Simulation summary

compound, space group, system, functional, remark, estimated position of the lowest-energy 4f–5d absorption of trivalent cerium [eV]
K2Ba3Mg2H12, R-3m, -, "PBEsol ΔSCF, scaled to measurement", -, 2.44
Li2SrSiO4, P3121, -, "r2SCAN+U ΔSCF, scaled to measurement", -, 3.30
Al1 Ba1 Ga1 Mg2 N4, I-4, -, "PBEsol ΔSCF, scaled to measurement", -, 2.42
Ca2SiS4, Pnma, site: Ca1, "r2SCAN+U ΔSCF, scaled to measurement", -, 2.63
K8Gd8O13N3H3, R-3m, -, "r2SCAN+U ΔSCF, scaled to measurement", -, 1.62
BaCaSiO4, P3m1, -, "r2SCAN+U ΔSCF, scaled to measurement", in a strongly distorted host, 3.27
CALYO (CaYAlO4), Pnma, site: Ca, "PBEsol ΔSCF, scaled to measurement", -, 2.65
Ba1 I3 In1, Pnma, -, "r2SCAN+U ΔSCF, scaled to measurement", -, 3.09
Ca1 N2 Sn1, P63/mmc, -, "r2SCAN+U ΔSCF, scaled to measurement", -, 1.99
C2 Ca1 O6 Sr1, R-3, -, "PBEsol ΔSCF, scaled to measurement", in a strongly distorted host, 3.84
LaYO3, R-3, -, "r2SCAN+U ΔSCF, scaled to measurement", -, 2.88
Ba1 Ca1 Cl2 H4 Sr1, I4mm, -, "r2SCAN+U ΔSCF, scaled to measurement", -, 2.02
B1 Ca1 F1 N2 Sr1, R3m, -, "r2SCAN+U ΔSCF, scaled to measurement", in a strongly distorted host, 2.99
B2 Li1 Mg1 N4 Y1, P2/m, -, "PBEsol ΔSCF, scaled to measurement", -, 2.46
BaSr(CN2)2, P4/nbm, -, "PBEsol ΔSCF, scaled to measurement", -, 2.56
Gd1 H3 Lu2 O3, Imm2, -, "PBEsol ΔSCF, scaled to measurement", -, 2.41